In the lab, unstrained SiO2 (cristobalite, P41212) shows a density of 2.26 g/cm³ (X-ray density, phase in fly ash sintered at 1200 C, X-ray diffraction). In the lab, unstrained SiO2 (α-cristobalite, P41212) shows a = 4.971, c = 6.928 Å.
Q: What does GGA-PBEsol give for α-cristobalite SiO₂ (-1% biaxial strain in the (100) plane)?
A: The unit-cell parameter c is 6.967 Å, the density ρ is 2.273 g/cm3, the mean nearest-neighbour (NN) spacing is 1.620 Å, the shortest O nearest-neighbour distance is 1.620 Å, the longest center-to-vertex distance in the O coordination polyhedron is 1.621 Å and the lattice strain Δd/d_0 of the (100) planes is -0.043 %.

Q: What does SevenNet-0 (machine-learned potential) give for Sr₂HfTiO₆ (#38)?
A: The G_VRH is 72.92 GPa, the VRH Young's modulus is 184.5 GPa, the ν_H is 0.265, the polycrystalline longitudinal sound velocity is 6.095 km s⁻¹, the polycrystalline shear wave velocity is 3.446 km s⁻¹ and the θ_D from elastic constants is 479.7 K.

Q: What does GGA-PBE give for KCuMoN₂ (#115) (-1.5% uniaxial strain along [100])?
A: The density of states within about 0.2 eV of the Fermi energy is 0.571 states/eV per atom, the E(ε) − E(0) is 1.841 meV per atom and the uniaxial stress (+ tensile, − compressive) is -2.049 GPa.

Task: estimate the GGA-PBEsol result for cubic perovskite KCdF₃.
Answer: lattice parameter along the a axis 4.397 Å, density ρ 4.073 g/cm3 and mean nearest-neighbour (NN) spacing 2.381 Å

Q: What does GGA-PBEsol give for Rb₂TaNbO₆ (#225)?
A: The volume is 13.1 Å³/atom.

Experiment gives unstrained CuInSSe (alloy, I-42d) a band gap of 1.2 eV.
Q: What does GGA-PBEsol give for CuInSSe (R3m) (+1% uniaxial strain along [11-20]) (remark: doubtful: the gap is so narrow that the bands may be crossed or inverted)?
A: The calculated direct gap E_g,dir is 0.042 eV.

Q: What does MACE-MPA-0 (machine-learned potential) give for Li₂Y (#227)?
A: The formation energy is 0.11 eV/atom.

Q: What does PET-OMat-S (machine-learned potential) give for Fe₃GaBi (#166) (+1.6% biaxial strain in the (0001) plane, other dimensions held)?
A: The E(ε) − E(0) is 5.050 meV per atom and the mean biaxial stress (tension positive) is 3.063 GPa.